[rSCAN] Sr2Ca2Sb2S in I4/mmm: ΔE_f = -1.56 eV atom⁻¹
[GGA-PBEsol] Mg4HgO5 in C2/m: average volume per atom = 10.4 Å³ per atom
[PET-OMat-S (machine-learned potential)] ZrCo6Pt4Si2 in P-6m2: lowest ω_opt(Γ) (< 0 if imaginary) = -84.84 1/cm
[r2SCAN meta-GGA] ZnSe (zinc selenide) in P6_3/mmc: average volume per atom = 19.0 Å³ per atom; vs observed: ZnSe (F-43m): volume = 22.76 Å³/atom (diffraction)
[HSE06 hybrid DFT] ordered Mg0.2Cd0.8O in I4/m, [100] axis strained uniaxially by -2%: average volume per atom = 12.4 Å³ per atom
[DFT-LDA] CdIrF6 in R-3, cell parameters taken from HgIrF6 (remark: doubtful: the smearing may have much effect on the result): maximum local spin moment = 0.559 μB
[PET-OMat-S (machine-learned potential)] FeCoNi3 in Imm2: Hill-averaged shear modulus G_H = 88.45 GPa, VRH Young's modulus = 228.8 GPa, VRH Poisson's ratio = 0.293, polycrystalline P-wave velocity = 5.863 km/s, polycrystalline shear wave velocity = 3.170 km/s, Θ_D (elastic) = 474.0 K
[SOGGA] Ta4C5 in I4/m, cell parameters taken from Ta4N5: density of states within about 0.2 eV of the Fermi energy = 0.369 states/eV per atom
[r2SCAN meta-GGA] LaB2C in R-3m: ΔE_f = -0.55 eV atom⁻¹
[HSE06 hybrid DFT] In6TaVO8 in Pmm2: average volume per atom = 19.9 Å³ per atom
[MACE-MPA-0 (machine-learned potential)] CaCuO2 in Cmmm, biaxial ε_∥ = +1.5%, (010) plane: total energy per atom referenced to zero strain = 4.594 meV/atom, average in-plane stress (tensile positive) = 3.961 GPa
[HSE06 hybrid DFT] SrPbO3 (strontium plumbate) in I4/mcm: average volume per atom = 14.6 Å³ per atom; vs observed: SrPbO3 (Pnma): volume = 14.54 Å³/atom (diffraction)